optB88-vdW run on Al₆Ga₂As₅Sb₃ in #8, neutral antisite Sb on the As sublattice (SbAs) (site 4 of 5), supercell size: 48 atoms finished: calculated energy separation between the highest filled and lowest empty states = 0.110 eV
r2SCAN+rVV10 run on Co₂Sc in #194, (10-10) slab, 4.1 Å thick film finished: magnetic moment per atom = 0.96 μB per atom
PET-OMat-S (machine-learned potential) run on Al₅Ni₂Co₂Ru in #8, Co-site Zn (ZnCo) (14-fold site), substitution level 1/6 finished: ΔE_sub = 1.24 eV
DFT (PBEsol) run on Cs₂SeCl₆ (cesium hexachloroselenate) in #225, (110) slab, 10.9 Å thick film finished: surface energy per unit area = 0.10 J m-2
HSE06 hybrid DFT run on Cs₂PbCl₆ (cesium hexachloroplumbate(IV)) in #164, (10-10) slab, 12.6 Å thick film finished: electron affinity = 4.48 eV
DFT-LDA run on BaCrS2 in P4/nmm finished: maximum atom-resolved spin moment = 3.260 μ_B
r2SCAN meta-GGA run on ZnCu₄Zr in #216, neutral antisite Cu on the Zr sublattice (CuZr), supercell size: 24 atoms finished: average outward movement of the atoms coordinating the defect site = -0.060 Å, largest host-atom relaxation distance = 0.179 Å
r2SCAN+rVV10 run on In₂SiS₂Se in #2, isolated sheet, 1 ML finished: electron affinity = 2.94 eV
r2SCAN meta-GGA run on RuSc₂LiO₆ in #14, Sc-site Zr (ZrSc), substitution level 1/8 (remark: not the ground state) finished: net spin magnetic moment per cell = 11 μ_B, maximum atom-resolved spin moment = 1.726 μ_B
HSE06 hybrid DFT run on CdAs2 in P41212 finished: volume = 27.6 Å³ per atom
r2SCAN meta-GGA run on RuCo4Al5, (101) film, about 11 Å thick ({510} on the underlying cubic axes), with Cu for the outermost Al (remark: doubtful) finished: WF = 4.37 eV
HSE06 hybrid DFT run on Rb2PbSn2Se4 in C2/m finished: cell parameter a = 18.05 Å, b lattice parameter = 4.233 Å, lattice parameter c = 8.893 Å, ρ = 5.160 g/cm^3, avg. NN distance rNN = 2.885 Å, angle between the a and c axes of the conventional cell = 118.1 deg
HSE06 hybrid DFT run on BiSc₂O in #129, neutral O vacancy defect (VO), 32-atom cell, μi = μi(pure element) (remark: doubtful: it includes the strain energy of another functional's geometry) finished: formation energy = 5.72 eV
MS1 run on AlAg₃Au₄ in #123, neutral Ag vacancy defect (VAg) (site 1 of 2), 32-atom cell, μi = μi(pure element) (remark: doubtful: it includes the strain energy of another functional's geometry) finished: formation energy = 1.02 eV
MACE-MPA-0 (machine-learned potential) run on ReSrO₃ in #12 finished: frequency of the lowest Γ-point optical mode (negative values denote imaginary frequencies) = 64.89 1/cm
HSE06 hybrid DFT run on Pt₃Mg₂Si in #166, neutral Mg vacancy defect (VMg), 24-atom cell, μi = μi(pure element) (remark: doubtful: it includes the strain energy of another functional's geometry) finished: formation energy = 2.04 eV
r2SCAN meta-GGA run on AlZn₂Y₂ in #127 finished: ρ = 5.149 g/cm^3, avg. NN distance rNN = 2.742 Å, cell parameter a = 7.019 Å, lattice parameter c = 4.393 Å, average bond length from Al to its 4 closest atoms = 2.767 Å
r2SCAN+D3(BJ) run on InGeS₃ in #162, isolated sheet, 2L finished: calculated VBM–CBM gap = 1.87 eV
r2SCAN+SOC run on Ga₃PdRh₂Sc₃ in #189, (10-10) slab, 12.4 Å thick film (remark: doubtful) finished: density of states N(E) averaged over approximately EF ± 0.2 eV = 0.695 states/eV per atom
rVV10 run on Mo₄TaS₁₀ in #8, isolated sheet, 1 ML finished: density of states N(E) averaged over approximately EF ± 0.2 eV = 0.264 states/eV per atom
r2SCAN meta-GGA run on HfNi7As2 in I4/mmm, neutral As vacancy, 50-atom cell finished: average outward movement of the atoms coordinating the defect site = -0.109 Å, largest host-atom relaxation distance = 0.120 Å
r2SCAN meta-GGA run on Zn₃YN₃ in #194, N-site Si (SiN) (6-fold site), 4.17% Si doping (remark: doubtful: the result may have an error that comes from the set-up or the analysis) finished: mean dopant-site bond length (CN = 6) = 2.481 Å
SCAN+rVV10 run on double perovskite RuLa₂NaO₆, Na-site Mg (MgNa), substitution level 1/4 (remark: not the ground state) finished: net spin magnetic moment per cell = 11 μ_B, maximum atom-resolved spin moment = 1.967 μ_B
DFT-LDA run on CuZn in #227 finished: volume = 12.1 Å³ per atom [measured: CuZn (Pm-3m): volume 12.77 Å³/atom (diffraction)]